## cubic CuRh₃ [Pm3̄m]
PET-MAD-S 1.6 (machine-learned potential) results
ΔEf: 0.1 eV per atom

## hexagonal ZrTi₂C [P6₃/mmc]
PW91 results
remark: doubtful: it includes the strain energy of another functional's geometry
ΔEf: -0.5 eV per atom

## cubic PtInAl [F4̄3m]
PET-MAD-S 1.6 (machine-learned potential) results
ΔEf: -0.7 eV per atom

## CaFeCoAs2 [I-4m2]
MACE-MPA-0 (machine-learned potential) results
remark: doubtful: it relaxed to a cell whose proportions differ from the given one's by over 8%
ΔEf: -0.6 eV per atom

## Zn3CdTe2Se2 [Fmm2]
DFT (r2SCAN) results
ΔEf: -0.7 eV per atom

## oP10-iron tetraboride
SevenNet-l3i5 (machine-learned potential) results
ΔEf: -0.2 eV per atom

## Ta2BP [R-3m]
DFT (PBEsol) results
ΔEf: -0.7 eV per atom

## NbWS₂TeSe, 2D sheet
DFT (PBEsol) results
ΔEf: -0.7 eV per atom

## TiPd4Te6Se4 [P3m1]
PBE+D3(BJ) results
ΔEf: -0.4 eV per atom

## rhombohedral LiFe₆Si₂Ge₂ [R3m]
PW91 results
remark: doubtful: it includes the strain energy of another functional's geometry
ΔEf: -0.2 eV per atom

## WTiTe₃Se, 2D sheet
DFT (r2SCAN) results
remark: doubtful: it includes the strain energy of another functional's geometry
ΔEf: -0.5 eV per atom

## BaSrZr2O6 [Cmcm]
DFT (r2SCAN) results
ΔEf: -3.6 eV per atom

## Ga4AlIn3Sb8 [R3m]
DFT (r2SCAN) results
remark: doubtful: it includes the strain energy of another functional's geometry
ΔEf: -0.2 eV per atom

## orthorhombic MoAl₂ [Cmmm]
DFT-LDA results
remark: doubtful: it includes the strain energy of another functional's geometry
ΔEf: -0.2 eV per atom

## orthorhombic HfSi₃O₈ [Immm]
DFT (PBEsol) results
ΔEf: -2.9 eV per atom

## rhombohedral PbTl₂GeTe₂ [R3m]
PET-OMat-S (machine-learned potential) results
remark: doubtful: it includes the strain energy of another functional's geometry
ΔEf: 0.0 eV per atom

## SrCaZn4P4 [C2/m]
DFT (PBEsol) results
ΔEf: -0.7 eV per atom

## α-Si3N4 [P31c]
DFT (PBEsol) results
ΔEf: -1.3 eV per atom
experimental value: formation enthalpy = -828.7 kJ/mol (powder, 298.15 K, fluorine combustion calorimetry)

## cubic Mo₆AlPt [Pm3̄]
DFT-LDA results
ΔEf: -0.2 eV per atom

## tetragonal MgZn₄O₅ [I4/mmm]
DFT (r2SCAN) results
ΔEf: -1.8 eV per atom

## rhombohedral Bi₂SSeTe [R3m]
DFT (r2SCAN) results
remark: doubtful: it includes the strain energy of another functional's geometry
ΔEf: -0.4 eV per atom

## Cd3Zn2Te5 [Imm2]
DFT (PBE) results
ΔEf: -0.5 eV per atom

## ZrTiGe2Si2 [P2]
DFT (PBEsol) results
remark: doubtful: it includes the strain energy of another functional's geometry
ΔEf: -0.6 eV per atom

## monoclinic H₄CdZnO₄ [P2/m], 2D sheet, 1 layer
DFT (r2SCAN) results
remark: doubtful: it includes the strain energy of another functional's geometry
ΔEf: -1.2 eV per atom

## trigonal In₂AlAs₂Sb [P3m1]
MACE-MPA-0 (machine-learned potential) results
ΔEf: -0.2 eV per atom

## monoclinic Na₄MnNiCl₈ [P2/m]
revPBE results
remark: doubtful: it includes the strain energy of another functional's geometry
ΔEf: -1.3 eV per atom

## monoclinic MgCdZn₆O₈ [Cm]
DFT (PBE) results
remark: doubtful: it includes the strain energy of another functional's geometry
ΔEf: -1.5 eV per atom

## monoclinic Si₆CSn₂Ge₃ [Cm]
DFT (PBE) results
ΔEf: 0.3 eV per atom

## monoclinic Cd₆Te₃SSe₂ [Cm]
DFT (PBE) results
ΔEf: -0.5 eV per atom

## trigonal Al₅GaP₃As₃ [P31m]
SevenNet-0 (machine-learned potential) results
ΔEf: -0.5 eV per atom

## rhombohedral Al₅P₂As₃ [R3m]
DFT (PBE) results
ΔEf: -0.5 eV per atom

## monoclinic ScInAlN₃ [P2₁/m]
MACE-MPA-0+D3(BJ) (machine-learned potential) results
ΔEf: -1.1 eV per atom